Calculated properties

Compound & Space group & Case & Method & Result & experiment \\
\hline
Hf3TiCrN4 & Cm & - & DFT-PBEsol & near-Fermi-level density of states (DOS, window half-width ≈ 0.4 eV) 0.347 states/eV per atom; spin polarisation in the vicinity of the Fermi level -12.43 %; maximum spin magnetic moment on a single atom 0.396 Bohr magnetons; ΔH_mix relative to Ti₄CrN₄ (I4/m) and Hf₄CrN₄ (I4/m) 19.02 meV atom⁻¹ & - \\
Sr-Ag-Bi compound SrAgBi & P6₃mc & - & MACE-MPA-0 (machine-learned potential) & volume per atom 30.0 Å³ per atom & SrAgBi (P63/mmc): volume = 29.10 Å³/atom (diffraction) \\
VW2TaS8 & P3m1 & neutral W vacancy (site 2 of 2), 36-atom cell & PBEsol+DMFT & largest paramagnetic-state d-shell local moment at long times 0.589 Bohr magnetons; maximum equal-time d-shell moment 1.849 Bohr magnetons & - \\
Ag-Cu compound AgCu & P2₁/m & - & PET-OMat-S (machine-learned potential) & formation energy 0.08 eV atom⁻¹ & - \\